Simulation summary

PBE gives C4 Ge1 Si3 in Cm (+2% biaxial strain in the (001) plane) a volume of 12 Å³ per atom.
rev-vdW-DF2 predicts that Ga1 In7 Se7 Zr1 in P3m1 has a volume of 29 Å³ per atom.
PBE gives A-type Y2O3 in P-3m1 a volume of 14 Å³ per atom. As measured, Y2O3 (Ia-3) has a volume of 14.81 Å³/atom (diffraction).
SevenNet-l3i5 (machine-learned potential) gives Pb6 S1 Se5 in C2/m (at 4 GPa) a volume of 27 Å³ per atom.